Calculated properties

- HfTiS4 (P2/m): CHGNet 0.3.0+D3(BJ) (machine-learned potential) mean atomic volume 20 Å3/atom
- hexagonal ordered Si0.5Ge0.5 (P6_3/mmc): RPBE mean atomic volume 19 Å3/atom
- GaAlNP (P3m1), -2% biaxial strain in the (10-10) plane: PET-OMAD-S (machine-learned potential) mean atomic volume 15 Å3/atom
- rhombohedral Mg6As3Bi (R-3m), -1.5% isotropic strain within the (0001) plane: PBEsol mean atomic volume 25 Å3/atom
- Sc3BN4 (R-3m): TPSS mean atomic volume 10 Å3/atom
- tetragonal CdCo4O5 (I-4m2): PBEsol mean atomic volume 12 Å3/atom
- SiGe7 (P3m1): PBEsol mean atomic volume 23 Å3/atom
- rhodplumsite (Rh3Pb2S2): AM05 mean atomic volume 19 Å3/atom
- orthorhombic BaCaTi2O6 (Imm2), -1% isotropic strain within the (100) plane: CHGNet 0.3.0 (machine-learned potential) mean atomic volume 13 Å3/atom
- monoclinic TaPtSe4 (P2/m): PBE+D3(BJ) mean atomic volume 22 Å3/atom
- monoclinic Co5AgCu2 (Pm), +0.8% isotropic strain within the (100) plane: MACE-MPA-0 (machine-learned potential) mean atomic volume 12 Å3/atom
- hexagonal Ta2TiN3 (P-6m2), 4 GPa: LDA mean atomic volume 10 Å3/atom
- HfRuSi (F-43m): r2SCAN mean atomic volume 18 Å3/atom
- Sn4ZnSe5 (I4/mmm): r2SCAN mean atomic volume 27 Å3/atom
- trigonal ordered CuS0.5Se0.5 (P3m1), +2% isotropic strain within the (0001) plane: LDA mean atomic volume 18 Å3/atom
- B1 SiC, uniaxial strain ε = +1.2% along [111]: PBEsol mean atomic volume 8 Å3/atom; vs experimental value: unstrained SiC (R3m): volume = 10.33 Å³/atom (diffraction)